Calculations on tetragonal LaCo2B2 (space group No. 139) (at 3 GPa) with DFT-PBEsol yield a ρ_ph(300 K) in the ab plane of 23.72 μΩ cm, a phonon-limited electrical resistivity ρ_c at 300 K of 13.78 μΩ cm, an electron-phonon coupling constant λ of 0.316 and a mean free path of electrons at 300 K of 7.611 nm. In the lab, LaCo2B2 (I4/mmm) at ambient pressure shows a resistivity of 70 μΩ cm (polycrystal, 300 K, DC four-probe).
With TASK, we obtain for Rb3Tl2InO6 (space group C2/m) (remark: doubtful) a reciprocal of the direction-averaged inverse hole effective mass of 1.806 m_0.
Calculations on rhombohedral Ti2Se3 (space group No. 167) (+1% biaxial strain in the (0001) plane) with DFT-r2SCAN yield a perpendicular strain ε_⊥ along the (0001) normal of -0.761 %.
Calculations on monoclinic MgPb4S4Se (space group No. 12) with DFT-PBEsol yield a K_0 of 54 GPa.
Calculations on tetragonal BiAsO4 (space group No. 88) (-1.5% biaxial strain in the (110) plane, other dimensions held) with r2SCAN0 yield a computed band gap of 5.50 eV.
With DFT-HSE06, we obtain for orthorhombic Y2ScGaN4 (space group No. 47) a crystal density of 5.697 g/cm3, a mean nearest-neighbour (NN) spacing of 2.322 Å, a length of lattice vector a of 3.314 Å, a b-axis lattice constant of 4.659 Å, a cell parameter along the c axis of 6.581 Å and an average Ga-site bond length (6 nearest neighbors) of 2.327 Å.
With DFT-HSE06, we obtain for rhombohedral CdZn3S3Se (space group No. 160) (+1.5% shear strain between [0001] and [11-20]) a computed direct band gap of 2.319 eV, an E_strain of 0.362 meV per atom and a shear stress of 0.350 GPa.
Calculations on tetragonal RuAl2 (space group No. 139) (+2.25% uniaxial strain along [001], other dimensions held) with AM05+SOC yield an E_strain of 5.730 meV per atom and a σ_uniaxial (tensile > 0) of 5.829 GPa.
Calculations on hexagonal Ti2AgPtGa2 (space group No. 187) with PBEsol+DMFT yield a computed band gap of 0.00 eV.
Calculations on tetragonal InGa6P7 (space group No. 119) with GW (G0W0 from r2SCAN) yield a computed direct band gap of 1.988 eV.
With MS-PBEl, we obtain for CaPbSe2 (space group Cmmm) a mean atomic volume of 28.5 Å³/atom.
Calculations on monoclinic InBiSe (space group No. 11) with HSE06+D3(BJ) yield an electron effective mass m* of 0.12 m_0.
Calculations on tetragonal MgCdZn2Te4 (space group No. 111) with DFT-PBEsol yield a K_0 of 44 GPa.
With DFT-PBEsol, we obtain for rhombohedral NiMo3Se8 (space group No. 148) an elastic stiffness constant C13 of 76.00 GPa, an elastic stiffness constant C33 of 188.9 GPa, an elastic stiffness constant C44 of 67.31 GPa, a highest spin magnetic moment among all atomic sites of 1.082 Bohr magnetons, a Hill-averaged Poisson ratio of 0.294 and a polycrystalline P-wave velocity of 5.065 km/s.
Calculations on orthorhombic BaIn2S2Se2 (space group No. 66) with DFT-PBEsol yield a formation enthalpy of -1.07 eV per atom.
With r2SCAN+rVV10, we obtain for hexagonal MoTe2 (+1% uniaxial strain along [0001]) a mean atomic volume of 25.9 Å³/atom. Experimentally, unstrained MoTe2 (P63/mmc) has a volume of 24.96 Å³/atom (diffraction).